{"compound": "TaAsO4", "space_group": "P-1", "method": "r²SCAN", "atomic volume [Å3/atom]": 13.6}
{"compound": "Cl9 K1 W3", "space_group": "P3̄1m", "method": "r2SCAN+U", "atomic volume [Å3/atom]": 25.9, "lab value": "volume 24.47 Å³/atom (293 K, diffraction)"}
{"compound": "Sc2Hf2Sn2C", "space_group": "I4/mmm", "method": "r²SCAN", "atomic volume [Å3/atom]": 21.1}
{"compound": "Ag2 Al1 Li1", "space_group": "Fm3̄m", "method": "r²SCAN", "atomic volume [Å3/atom]": 15.5, "lab value": "volume 15.74 Å³/atom (diffraction)"}
{"compound": "zinc thioaluminate", "space_group": "Pm", "method": "r²SCAN", "atomic volume [Å3/atom]": 20.9, "lab value": "ZnAl2S4 (Fd-3m): volume 17.88 Å³/atom (diffraction)"}
{"compound": "Sr3Pd3Al", "space_group": "C2/m", "method": "r²SCAN", "atomic volume [Å3/atom]": 25.8}
{"compound": "Ag2 Br8 Rb1 V1", "space_group": "P1̄", "method": "r2SCAN+rVV10", "atomic volume [Å3/atom]": 28.4}
{"compound": "C₁₂H₁₅FN₂O₄", "space_group": "C2", "method": "r2SCAN+rVV10", "atomic volume [Å3/atom]": 8.2}
{"compound": "YRuGa", "space_group": "Pnma", "method": "r²SCAN", "atomic volume [Å3/atom]": 18.9}
{"compound": "Co1 Cs2 S4 Ti1", "space_group": "Fddd", "method": "r2SCAN+rVV10", "atomic volume [Å3/atom]": 29.9}
{"compound": "As1 Ca1 Mn2 N1", "space_group": "Cmcm", "method": "r²SCAN", "atomic volume [Å3/atom]": 15.9}
{"compound": "Ce2 Rb1 Se6 Tl3", "space_group": "C2/m", "method": "r2SCAN+rVV10", "atomic volume [Å3/atom]": 31.3}
{"compound": "Cu4 Ga8 Y1", "space_group": "I4/mmm", "method": "r²SCAN", "atomic volume [Å3/atom]": 15.2}
{"compound": "Y2Rh3Ga5", "space_group": "Ibam", "method": "r²SCAN", "atomic volume [Å3/atom]": 17.6}
{"compound": "barium titanium selenide", "space_group": "Cmc2₁", "method": "r2SCAN+rVV10", "atomic volume [Å3/atom]": 25.8}
{"compound": "Cu3 O6 Ru1", "space_group": "R3̄", "method": "r2SCAN+U", "atomic volume [Å3/atom]": 10.3}
{"compound": "As1 Ba1 Bi1 Rh1", "space_group": "P4/nmm", "method": "r2SCAN+rVV10", "atomic volume [Å3/atom]": 27.4}
{"compound": "Au4 Ga1 La2 Zn3", "space_group": "P4̄m2", "method": "r²SCAN", "atomic volume [Å3/atom]": 20.7}
{"compound": "Nb1 Rh1", "space_group": "Pmma", "method": "r²SCAN", "atomic volume [Å3/atom]": 15.6, "lab value": "Nb1 Rh1 (P4/mmm): volume 15.38 Å³/atom (diffraction)"}
{"compound": "Hf4RhZn3", "space_group": "P4/mmm", "method": "r²SCAN", "atomic volume [Å3/atom]": 17.5}
{"compound": "Co2 Pd1", "space_group": "Fd3̄m", "method": "r²SCAN", "atomic volume [Å3/atom]": 12.4}
{"compound": "Dy1 In1 Pd1", "space_group": "P6̄2m", "method": "r²SCAN", "atomic volume [Å3/atom]": 21.6}
{"compound": "Co2 Rb1 Se3", "space_group": "Cmcm", "method": "r²SCAN", "atomic volume [Å3/atom]": 26.1}
{"compound": "B1 Gd2 Re2 Si2", "space_group": "C2/m", "method": "r²SCAN", "atomic volume [Å3/atom]": 17.7}
{"compound": "Al14 Ta1", "space_group": "P4₂/mnm", "method": "r²SCAN", "atomic volume [Å3/atom]": 16.3}
{"compound": "La2 Sn1 Zn3", "space_group": "Fmmm", "method": "r²SCAN", "atomic volume [Å3/atom]": 24.7}
{"compound": "Cu2 Ti2 Zn1", "space_group": "Cmmm", "method": "r²SCAN", "atomic volume [Å3/atom]": 13.8}
{"compound": "Br1 Cs1 Cu1 F2", "space_group": "Cmcm", "method": "r2SCAN+U", "atomic volume [Å3/atom]": 21.8}
{"compound": "BaPtIrO6", "space_group": "P312", "method": "r²SCAN", "atomic volume [Å3/atom]": 15.3}
{"compound": "Ca1 Pd1 Sn1", "space_group": "P6̄2m", "method": "r²SCAN", "atomic volume [Å3/atom]": 22.3}
{"compound": "Cs1 O6 Pu1 Ta1", "space_group": "Imma", "method": "r2SCAN+U", "atomic volume [Å3/atom]": 17.1}
{"compound": "Ba1 La4 O15 Ti4", "space_group": "P3c1", "method": "r²SCAN", "atomic volume [Å3/atom]": 12.7}